Computed values

compound, space group, case, theory, result, expt.
SiGe, P-3m1, -, PBEsol, bulk modulus 81 GPa, -
gallium monoarsenide, -, "biaxial ε∥ = +3%, (001) plane", CHGNet 0.3.0+D3(BJ) (machine-learned potential), volume 23 Å³/atom, unstrained GaAs (F-43m): volume = 22.59 Å³/atom (diffraction)
hexagonal close-packed zinc metal, -, under an applied pressure of 15 GPa, PBEsol, calculated band gap 0.0 eV, "Zn (P63/mmc) at ambient pressure: band gap = 0 eV (a metal, no gap)"
titanium nickel stannide, "F4̄3m, no. 216", in the HfNiSn lattice, PBE, largest spin moment on one atom 0.000 μB, -
wurtzite ZnO, P63mc, -1.5% biaxial strain in the (0001) plane, rigid-ion Morse (force field), "energy relative to the unstrained cell 3.272 meV/atom; mean in-plane stress, positive in tension -3.078 GPa", -
ordered Ge₀.₂₅Si₀.₇₅, "P3m1, no. 156", "biaxial ε∥ = +0.8%, (0001) plane", PET-OMat-S (machine-learned potential), mean lattice thermal conductivity at 300 K 61.95 W/(m K); lattice thermal conductivity across the c axis at 300 K 68.79 W/(m K); lattice thermal conductivity along the c axis at 300 K 48.27 W/(m K); mean lattice thermal conductivity at 300 K with a single isotope of each element 69.33 W/(m K), "Ge0.25Si0.75 (alloy, amorphous): thermal conductivity = 0.76 W/(m K) (film, differential 3-omega), thermal conductivity = 0.76 W/(m K) (298 K, sputtered film, out-of-plane), thermal conductivity = 0.76 W/(m K) (298 K, cross-plane, sputtered film)"
rock-salt TiC, Fm-3m, "-1.5% uniaxial strain along [111], other dimensions held", PBEsol, "resistivity times mean free path, ρλ (along c) 21.04 10⁻¹⁶ Ω m²; energy relative to the unstrained cell 3.449 meV/atom; uniaxial stress, positive in tension -7.575 GPa", -
C3 Hf1 V1 W1, "P3m1, no. 156", -, PBE, density of states within about 0.2 eV of the Fermi level 0.455 states/eV per atom, -
Ag2 Al1 Ti1, "P4mm, no. 99", -, PET-OMAD-S (machine-learned potential), lowest optical phonon at the zone centre (negative if imaginary) 93.33 cm⁻¹, -
B1 zirconium(III) nitride, -, -, WC, density of states within about 0.4 eV of the Fermi level 0.327 states/eV per atom, -
molybdenum dihydride, "I4/mmm, no. 139", in the TiH₂ lattice, PBEsol, phonon-limited resistivity at 300 K 23 μΩ cm, -
AuCu I, -, under an applied pressure of 6 GPa, PBE, volume 14 Å³/atom, AuCu (P4/mmm) at ambient pressure: volume = 14.39 Å³/atom (diffraction)